{"formula": "TiV2MoO6", "sg": "R3", "case": "-1.2% biaxial strain in the (11-20) plane", "xc": "PET-OMat-S (machine-learned potential)", "volume per atom [Å^3/atom]": 11}
{"formula": "calcium nitride", "sg": "P-3m1, no. 164", "xc": "r2SCAN", "volume per atom [Å^3/atom]": 17}
{"formula": "FeTaTeSe2", "sg": "Pm", "xc": "HSE06+D3(BJ)", "remark": "not the ground state", "volume per atom [Å^3/atom]": 22}
{"formula": "silica", "sg": "P6322, no. 182", "xc": "rigid-ion Morse (force field)", "remark": "doubtful", "volume per atom [Å^3/atom]": 17, "expt.": "SiO2 (P3221): volume = 12.57 Å³/atom (diffraction)"}
{"formula": "Zr4Mo4Al3Ga", "sg": "Amm2", "case": "-2.4% biaxial strain in the (001) plane", "xc": "PET-OMat-S (machine-learned potential)", "volume per atom [Å^3/atom]": 18}
{"formula": "MgTiZnGa", "sg": "Pmmm", "xc": "PET-OMat-S (machine-learned potential)", "volume per atom [Å^3/atom]": 16}
{"formula": "NiPtCuAl", "sg": "Pmmm, no. 47", "xc": "PBEsol", "volume per atom [Å^3/atom]": 12}
{"formula": "Ca2N2S", "sg": "C2/c", "case": "-0.8% uniaxial strain along [010]", "xc": "r2SCAN", "volume per atom [Å^3/atom]": 17}
{"formula": "thallium indium disulfide-II", "xc": "vdW-DF2", "volume per atom [Å^3/atom]": 28, "expt.": "volume = 23.39 Å³/atom (diffraction)"}
{"formula": "Lu2C3N6", "sg": "R-3c", "case": "+0.8% uniaxial strain along [1-100]", "xc": "r2SCAN", "volume per atom [Å^3/atom]": 15, "expt.": "unstrained Lu2C3N6 (R-3c): volume = 15.13 Å³/atom (293 K, diffraction)"}
{"formula": "MgIrRhAl", "sg": "F-43m, no. 216", "xc": "MS2", "volume per atom [Å^3/atom]": 14}
{"formula": "In4P3As", "sg": "P3m1", "case": "+0.8% uniaxial strain along [0001]", "xc": "PBEsol+D3", "volume per atom [Å^3/atom]": 26}
{"formula": "La4Ag3Zn", "sg": "P4/mmm", "xc": "rev-vdW-DF2", "volume per atom [Å^3/atom]": 27}
{"formula": "SrTiN2", "sg": "P4/nmm", "xc": "PET-OMAD-S (machine-learned potential)", "volume per atom [Å^3/atom]": 14}
{"formula": "Ga2AlP2As", "sg": "P3m1", "case": "+1.2% biaxial strain in the (0001) plane", "xc": "MS0", "volume per atom [Å^3/atom]": 22}
{"formula": "Co4Pd", "sg": "Immm", "xc": "GAM", "volume per atom [Å^3/atom]": 12}
{"formula": "ordered Mg0.5Hg0.25Zn0.25Te0.75Se0.25", "sg": "Pm, no. 6", "xc": "r2SCAN", "volume per atom [Å^3/atom]": 31}
{"formula": "Ga2S2Te", "sg": "Cc, no. 9", "case": "under uniaxial strain of +3% in the [100] direction", "xc": "r2SCAN", "volume per atom [Å^3/atom]": 27}
{"formula": "AgPS", "sg": "Pnma, no. 62", "case": "-1.2% (001) biaxial strain", "xc": "SG4", "volume per atom [Å^3/atom]": 20}
{"formula": "Cr3Si-type Nb3Rh", "xc": "MS-PBEl", "volume per atom [Å^3/atom]": 17, "expt.": "volume = 16.73 Å³/atom (diffraction)"}
{"formula": "MgCd2SeSTe", "sg": "Cm", "case": "+2% biaxial strain in the (001) plane", "xc": "HSE06", "volume per atom [Å^3/atom]": 29}
{"formula": "InBrI2", "sg": "Cm, no. 8", "xc": "rVV10", "volume per atom [Å^3/atom]": 40}
{"formula": "cobalt diboride", "sg": "Pmmn, no. 59", "xc": "r2SCAN", "volume per atom [Å^3/atom]": 8}
{"formula": "ordered Cd0.75Hg0.25S", "sg": "P-43m, no. 215", "xc": "PBEsol", "volume per atom [Å^3/atom]": 25}
{"formula": "calcium pyrovanadate", "sg": "P-1, no. 2", "xc": "PBEsol", "volume per atom [Å^3/atom]": 13}
{"formula": "mercury telluride", "sg": "F-43m, no. 216", "xc": "PBEsol", "volume per atom [Å^3/atom]": 35, "expt.": "volume = 33.70 Å³/atom (diffraction)"}
{"formula": "BaCa3Pd", "sg": "I4mm, no. 107", "xc": "r2SCAN+D3(BJ)-ATM", "volume per atom [Å^3/atom]": 39}
{"formula": "Cu3VSe3Te", "sg": "R3m", "xc": "PET-OMAD-S (machine-learned potential)", "volume per atom [Å^3/atom]": 22}
{"formula": "Nb2V2Au3", "sg": "P3m1, no. 156", "xc": "r2SCAN", "remark": "not the ground state; doubtful", "volume per atom [Å^3/atom]": 17}
{"formula": "LiCd2InTe4", "sg": "I-42m, no. 121", "xc": "AM05", "volume per atom [Å^3/atom]": 34}
{"formula": "La2Au", "sg": "P-3m1, no. 164", "xc": "HSE06", "volume per atom [Å^3/atom]": 34}
{"formula": "CuSnAs2", "sg": "I-42d, no. 122", "xc": "r2SCAN", "volume per atom [Å^3/atom]": 24}